DFT results

HSE12 predicts that ordered PbS$_{0.75}$Se$_{0.25}$ (Pmmn) has a calculated minimum direct band gap of 1.012 eV.
HSE06 gives the (100) surface of IrBiS (Pca21) (9.2 Å film) a calculated minimum direct band gap of 0.491 eV.
HSEsol gives GaAl$_2$AsSb$_2$ (Cm) a calculated minimum direct band gap of 1.547 eV.
r2SCAN-L predicts that K2CdCl4 (C2/m) has a calculated minimum direct band gap of 4.228 eV.
HSE12s predicts that the (001) surface of AlSiP3 (Pnma) (6.1 Å film) has a calculated minimum direct band gap of 2.073 eV.
sX-LDA predicts that BaI$_2$O$_6$(1 1 0) surface (C2/c) (12.3 Å thin film) has a calculated minimum direct band gap of 4.957 eV.
TASK gives Ca3VN3 (Cmcm) a calculated minimum direct band gap of 1.618 eV.
HISS predicts that MgPbBr$_4$ (P2/m) has a calculated minimum direct band gap of 4.791 eV and a hole effective mass (harmonic mean over directions) of 0.839 m₀.
HSE06 gives ordered Mg$_{0.5}$Hg$_{0.5}$I (R$\bar{3}$m) a calculated minimum direct band gap of 3.870 eV.
HSE03 predicts that Ag$_2$AlBSe$_4$(1 0 0) surface (I$\bar{4}$) (11.5 Å thin film) has a calculated minimum direct band gap of 1.405 eV.
HSE06 gives K$_4$OBr$_2$(1 0 0) surface (I4/mmm) (5.1 Å thin film) a calculated minimum direct band gap of 2.213 eV.
PBEsol predicts that cubic Rb$_3$Bi(1 1 0) surface (6.3 Å thin film) (remark: doubtful: the gap is so narrow that the bands may be crossed or inverted) has a calculated minimum direct band gap of 0.059 eV.
HSE06 predicts that Cd$_3$ZnS$_2$Te$_2$(11$\bar{2}$0) surface (P3m1) (4.3 Å thin film) has a calculated minimum direct band gap of 3.272 eV.
HSE06 predicts that the (100) surface of CdHg2Zn2Te5 (C2) (15.0 Å film) has a calculated minimum direct band gap of 1.740 eV.
MS0 gives CsLiCu$_2$Br$_4$ (I222) a calculated minimum direct band gap of 3.019 eV.
PBEsol gives a (001) film of CsNaZnS2 (about 8 Å thick (on the ordered crystal's own axes), with Se for the outermost S) a calculated minimum direct band gap of 1.943 eV.
HSE06 predicts that the (100) surface of Ba2GaSnAs (P21/m) (7.5 Å film) has a calculated minimum direct band gap of 0.650 eV.
HSE06 gives ordered InCl$_{0.6}$I$_{0.4}$ (C2/m) a calculated minimum direct band gap of 1.980 eV.
N12-SX predicts that a two-dimensional (2D) nanosheet of W$_2$S$_2$SeTe (Cm) (1 ML) has a calculated minimum direct band gap of 2.074 eV.
GW (G0W0@PBEsol) predicts that Mg$_2$CdS$_2$Se(1 0 0) surface (Cmc2$_1$) (6.2 Å thin film) has a calculated minimum direct band gap of 4.583 eV.
In experiments on bulk BaSe3 (P-421m), the smallest direct gap is 1.7 eV (powder, optical absorption edge). LDA gives barium triselenide(0 0 1) surface (Cmcm) (5.8 Å thin film) a calculated minimum direct band gap of 0.763 eV.
HISS predicts that In$_5$GaP$_6$(1 0 0) surface (C2) (18.5 Å thin film) has a calculated minimum direct band gap of 2.115 eV.
As measured, BiO2 (C2/c) has an optical gap of 2.0 eV (at an unstated temperature). PBEsol gives BiO2 (C2/c) a calculated minimum direct band gap of 1.324 eV.
HISS gives BaSr4O5 (C2/m) a calculated minimum direct band gap of 5.145 eV and a hole effective mass (harmonic mean over directions) of 1.533 m₀.